Simulation summary

Crystal; Space group; System; Theory; Remark; Result; measured
Mn2Sb; P4/nmm; (100) surface, 3.9 Å film; MACE-MPA-0 (machine-learned potential); not the ground state; surface energy 1.02 J/m²; -
Al2GaP3; No. 44; -; GGA-PBEsol; -; formation energy -0.51 eV per atom; -
NiPt5Si3(010) surface; No. 38; slab thickness = 16.9 Å; GGA-PBE; -; density of states within about 0.2 eV of the Fermi level 0.244 states/eV per atom; -
ordered Sn0.25Si0.25Ge0.5(11-20) surface; No. 160; hydrogen-terminated film, 4.1 Å thick; GGA-PBEsol; -; electron affinity 3.12 eV; -
GaAlP2; P3m1; (11-20) surface, 9.6 Å film; r²SCAN; -; electron affinity 3.86 eV; -
SbSeI; Pnma; -; PBE+D3(BJ); -; "lattice constant a 8.622 Å; lattice constant b 4.110 Å; lattice constant c 10.41 Å"; a = 8.708, b = 4.131, c = 10.422 Å (on the paper's own axes)
fully lithiated graphite (LiC6); -; neutral nitrogen interstitial defect, 42-atom supercell, Li-rich conditions; GGA-PBEsol; -; formation energy 4.74 eV; -
silver indium sulfide(11-20) surface; No. 166; slab thickness = 5.7 Å; GGA-PBE; -; surface energy 0.60 J/m²; -
ZrGeTe4; Cmc21; sheet, 1 layer; vdW-DF2; -; electron affinity 4.16 eV; -
lead(II) iodide; No. 64; 2D sheet, 3L; HSE06@PBE; -; calculated smallest direct gap 3.038 eV; PbI2 (R-3m): band gap 2.8 eV (film, 2 layers, scanning tunnelling spectroscopy)
K2PbPBr; Cmmm; -; SevenNet-l3i5 (machine-learned potential); doubtful: it relaxed to a cell whose proportions differ from the given one's by over 8%; volume 36.4 Å³ per atom; -
HfTiSiGe; Pmmm; -; revPBE; -; density of states within about 0.4 eV of the Fermi level 0.596 states/eV per atom; -
Zr2HfN3; No. 8; -; GGA-PBEsol; -; density of states within about 0.4 eV of the Fermi level 0.253 states/eV per atom; -
zinc-blende gallium nitride(110) surface; No. 216; slab thickness = 4.8 Å; GGA-PBEsol; -; ionization potential 5.63 eV; "GaN (P63mc): ionisation energy 7.5 eV (p-type; sum of electron affinity and band gap)"
AgInBi; Imm2; (010) surface, 10.6 Å film; AM05; -; work function 3.95 eV; -
potassium trisulfide; No. 36; -; PBE0@PBE; -; calculated band gap 3.02 eV; -
Nb2AsP; Imm2; (010) surface, 3.4 Å film; PET-OMat-S (machine-learned potential); -; surface energy 1.82 J/m²; -
Ti; Fm-3m; (001) surface, 10.1 Å film; r²SCAN; -; surface energy 1.75 J/m²; Ti (phase not stated): mean surface energy 1.69 J/m² (solid-vapor, at the melting point)
thorium oxysulfide(100) surface; No. 129; slab thickness = 3.9 Å; r²SCAN; -; surface energy 0.69 J/m²; -
ordered Mg0.75Zn0.25O; No. 221; -; HSE; doubtful: it includes the strain energy of another functional's geometry; energy of mixing from ZnO and MgO in the Fm-3m structure -2.117 meV/atom; -
Pb4AuRh(100) surface; No. 97; slab thickness = 13.9 Å; GGA-PBEsol; -; "mean distance to the nearest neighbour 2.838 Å; distance between the film's outermost nuclei 12.67 Å; shortest distance between two atoms 2.708 Å"; -
Al2GaScSe6; No. 146; neutral xenon interstitial defect, pure-element reservoirs, 40-atom supercell; GGA-PBEsol; -; formation energy 4.70 eV; -
PtHfGe2; No. 31; -; GGA-PBE; -; density of states within about 0.2 eV of the Fermi level 0.387 states/eV per atom; -
LiH2N; C2; neutral H vacancy (site 1 of 2), 32-atom cell; r²SCAN; -; "net spin moment of the cell 1 μB; largest spin moment on one atom 0.598 μB"; -